NpRu2 (Fd-3m): calculated and measured properties

### Lattice constant a
| source | value | notes |
|---|---|---|
| expt. | 7.446 Å | cubic Laves phase (MgCu2 type) |
| GGA-PBEsol | 7.351 Å | calculated |

### Volume
| source | value | notes |
|---|---|---|
| expt. | 17.20 Å³/atom | diffraction |
| GGA-PBEsol | 16.55 Å³/atom | calculated |
| GGA-PBE | 17.38 Å³/atom | calculated |
| SOGGA11 | 16.31 Å³/atom | calculated |
| PET-OMat-S (machine-learned potential) | 17.32 Å³/atom | calculated |
| r²SCAN | 17.64 Å³/atom | calculated |